Q: What does DFT (r2SCAN) give for a Lu-on-Y substitution in orthorhombic PtRhYSi2 in No. 67 (1 in 6)?
A: The cell parameter a is 5.795 Å, the b lattice parameter is 5.796 Å, the c-axis lattice parameter is 9.923 Å, the average distance from the dopant site to its 16 nearest neighbors is 3.170 Å and the per-atom volume change ΔV/V_0 is -0.386 %.

Task: estimate the r2SCAN-L result for tetragonal Cu4Au5Mg in No. 123.
Answer: average DOS within approximately ±0.4 eV of the Fermi level 0.283 states/eV per atom

Q: What does DFT (LDA) give for a Ti-on-Bi substitution in orthorhombic Al2BiLaO6 in No. 44 (1 in 4)?
A: The M_tot per cell is 1 μB and the largest single-site spin moment (m_max) is 0.963 μB.

Q: What does MACE-MPA-0 (machine-learned potential) give for monoclinic AuRhIrLa2 in No. 6?
A: The VRH shear modulus G is 24.61 GPa, the Hill-averaged Young's modulus is 67.26 GPa, the energy relative to the composition-weighted average of La2Rh2Au and La2Ir2Au in their Cmmm forms is 1.534 meV atom⁻¹, the Poisson's ratio (Voigt–Reuss–Hill average) is 0.367, the polycrystalline P-wave velocity is 3.290 km s⁻¹ and the aggregate shear-wave velocity V_S is 1.509 km s⁻¹.

Q: What does r2SCAN+rVV10 give for a N-on-S substitution (site 6 of 7) in monoclinic WTa3S7Se in No. 8 (1 in 21)?
A: The average DOS within approximately ±0.4 eV of the Fermi level is 0.434 states/eV per atom.

Task: estimate the hybrid DFT (HSE06) result for tetragonal AuTa(101) in No. 123 (11.8 Å film).
Answer: work function 4.70 eV

Q: What does HSEsol give for orthorhombic HfSrO3 in No. 62?
A: The calculated maximum bandgap in the neighbourhood of the Fermi energy is 5.813 eV and the calculated HOMO-LUMO energy gap ΔE_HL is 5.813 eV.
Experimentally, HfSrO3 (Pnma) has a band gap of 6.1 eV (film, spectroscopic ellipsometry).

Q: What does BEEF-vdW give for a Ru-on-Ge substitution in cubic Co2MnGe in No. 225 (1 in 8)?
A: The average DOS within approximately ±0.4 eV of the Fermi level is 0.475 states/eV per atom, the spin polarization near the Fermi level is 34.14 %, the M_tot per cell is 43.83 μB and the largest single-site spin moment (m_max) is 3.084 μB.

Q: What does DFT (LDA) give for a neutral Rb-on-K antisite in RbK2I3 in P-3m1 (24-atom cell, from the pure elements)?
A: The defect formation enthalpy ΔH_f is 0.00 eV.

Task: estimate the DFT (PBEsol) result for ScFeGe in I4/mmm.
Answer: cell parameter a 3.875 Å and c-axis lattice parameter 12.49 Å

Q: What does MS0 give for monoclinic InMgCsAs2 in No. 12 (remark: doubtful: it includes the strain energy of another functional's geometry)?
A: The formation energy from the elements is -0.57 eV per atom.

Q: What does r2SCAN+D4 give for a 2D sheet of monoclinic AlPS4 in No. 12 (2 layers)?
A: The electron effective mass m* is 0.48 m_0.

Q: What does DFT (r2SCAN) give for a neutral C vacancy (next to 1 Mo and 5 Zr) in triclinic MoZr3C2N2 in No. 1 (32-atom cell)?
A: The average outward displacement of the defect's nearest neighbors is 0.091 Å and the maximum host-atom displacement is 0.186 Å.

Q: What does PET-OMat-S (machine-learned potential) give for trigonal Bi2ZrHf3As2(11-20) in No. 156 (5.9 Å film)?
A: The γ_surf is 1.20 J/m2.

Q: What does PBEsol+U give for neutral P on the Co site in orthorhombic KH2CoPO5 in No. 31 (40-atom cell) (remark: doubtful)?
A: The calculated maximum bandgap in the neighbourhood of the Fermi energy is 1.355 eV.

Q: What does RS-DDH give for monoclinic Al2InSc4N7 in No. 8?
A: The calculated maximum bandgap in the neighbourhood of the Fermi energy is 1.958 eV and the calculated HOMO-LUMO energy gap ΔE_HL is 1.958 eV.

Task: estimate the revM11 result for As substituting for O (site 2 of 7) in Mg2V2O7 in P-1 (7.14% As) (remark: doubtful).
Answer: calculated maximum bandgap in the neighbourhood of the Fermi energy 7.267 eV

Q: What does DFT (PBEsol) give for neutral Ni on the Ir site (next to 10 Ir and 2 Ni) in orthorhombic NiIr3 in No. 47 (32-atom cell, Ir-rich)?
A: The defect formation enthalpy ΔH_f is 0.28 eV.

Task: estimate the hybrid DFT (HSE06) result for a neutral Ge vacancy (site 2 of 3) in hexagonal SiGe in No. 187 (36-atom cell) (remark: doubtful: the moment doesn't fit the electron count, so bands are partly filled on this k-mesh).
Answer: calculated HOMO-LUMO energy gap ΔE_HL 0.000 eV, M_tot per cell 2.5 μB and largest single-site spin moment (m_max) 0.222 μB

Q: What does DFT (r2SCAN) give for trigonal AlYSi2(10-11) in No. 164 (6.7 Å film)?
A: The work function is 4.32 eV.

Q: What does DFT (r2SCAN) give for gamma-MnO2(001) in No. 12 (10.5 Å film) (remark: not the ground state)?
A: The largest single-site spin moment (m_max) is 2.686 μB.

Task: estimate the DFT (LDA) result for a Ge-on-As substitution in a sheet of AsP (1 in 24).
Answer: work function 5.38 eV

Q: What does PET-MAD-S 1.6 (machine-learned potential) give for Pd2SiGe5P4 in P1?
A: The atomic volume is 18.5 Å3/atom.

Task: estimate the DFT (PBEsol) result for N substituting for S (site 2 of 3) in Pb2Cd6S3Se5 in Cm (1 in 6).
Answer: cell parameter a 28.73 Å, b lattice parameter 4.255 Å, c-axis lattice parameter 7.474 Å, average distance from the dopant site to its 4 nearest neighbors 2.171 Å and per-atom volume change ΔV/V_0 -3.970 %

Task: estimate the DFT (PBEsol) result for neutral Ga on the P site in orthorhombic AlGaNP in No. 31 (32-atom cell).
Answer: average outward displacement of the defect's nearest neighbors 0.082 Å and maximum host-atom displacement 0.325 Å

Task: estimate the vdW-DF2 result for rhombohedral Fe6ScGe4(0001) in No. 166 (13.1 Å film) (remark: not the ground state).
Answer: work function 5.11 eV

Task: estimate the SCAN result for tetragonal Al2CuAsSe2(100) in No. 119 (9.9 Å film) (remark: doubtful: it includes the strain energy of another functional's geometry).
Answer: γ_surf 0.68 J/m2

Q: What does DFT (PBEsol) give for a neutral Zr vacancy (next to 3 Mg, 12 Ni and 1 Zr) in MgZr3Ni8 in Cm (36-atom cell, from the pure elements) (remark: doubtful: it relaxed to a cell whose proportions differ from the given one's by over 8%)?
A: The defect formation enthalpy ΔH_f is 2.03 eV.

Q: What does DFT (r2SCAN) give for the (11-20) surface of Ti2GaC in R-3m (4.6 Å film)?
A: The average DOS within approximately ±0.2 eV of the Fermi level is 0.703 states/eV per atom.

Task: estimate the hybrid DFT (HSE06) result for KLiZnO2 in C2/m.
Answer: minimum interatomic distance 1.915 Å

Q: What does DFT (r2SCAN) give for rhombohedral Cu2Pt6CaBa3 in No. 160?
A: The calculated electronic band gap is 0.00 eV.

Q: What does DFT (PBEsol) give for hexagonal Al6RhGe2(10-10) in No. 189 (17.5 Å film)?
A: The work function is 3.97 eV.